Calculated properties

r2SCAN meta-GGA gives PbHfS3 [R3m] a volume of 25 Å³ per atom. In the lab, PbHfS3 (Pnma) shows a volume of 23.40 Å³/atom (diffraction).

MACE-MPA-0 (machine-learned potential) predicts that C1 Ge2 Si11 [Imm2, orthorhombic] (+2.4% (100) biaxial strain) has a volume of 20 Å³ per atom.

MS-B86bl predicts that Cd1 Hf2 Mo1 [P4/mmm, tetragonal] has a volume of 20 Å³ per atom.

r2SCAN meta-GGA gives Mg6Te5Se [C2/m] a volume of 25 Å³ per atom.